Simulation summary

B1 titanium carbide, at 2.5 GPa by r²SCAN -> cell volume per atom 10.1 Å^3/atom; vs experimental value: TiC (Fm-3m) at ambient pressure: volume 10.13 Å³/atom (diffraction)
monoclinic Ca2WVO6 [P2_1/c, monoclinic] by PBE+U -> cell volume per atom 12.3 Å^3/atom
rhombohedral CuNbO3 [R-3c, rhombohedral], +2% biaxial strain in the (0001) plane by r²SCAN -> calculated min. direct gap 0.433 eV; vs experimental value: unstrained CuNbO3 (C2/m): smallest direct gap 2.09 eV (powder, diffuse reflectance)
tetragonal InAlSb2 [P-4m2, tetragonal] by r²SCAN+D3(BJ) -> cell volume per atom 31.5 Å^3/atom
rhombohedral ZnSnBi2 [R3m, rhombohedral], +1.5% shear strain between [11-20] and [0001] by GGA-PBEsol -> calculated band gap 0.00 eV
hexagonal TaZn2 [P6_3/mmc, hexagonal], +2% biaxial strain in the (0001) plane, other dimensions held by PET-MAD-S 1.6 (machine-learned potential) -> strain-induced change in total energy 11.61 meV per atom, mean in-plane normal stress in the tension-positive convention 6.131 GPa
hexagonal rubidium chloride (RbCl) [P6_3/mmc, hexagonal] by MS2 (remark: without LO-TO splitting) -> highest phonon wavenumber at q = 0 (without LO–TO splitting) 130 cm⁻¹; vs experimental value: RbCl (Fm-3m): highest zone-centre phonon 118 cm⁻¹ (film, far-infrared transmission)
tetragonal In2BAlN4 [I-4, tetragonal], +1% biaxial strain in the (001) plane by PET-MAD-S 1.6 (machine-learned potential) -> strain-induced change in total energy 1.694 meV per atom, mean in-plane normal stress in the tension-positive convention 2.409 GPa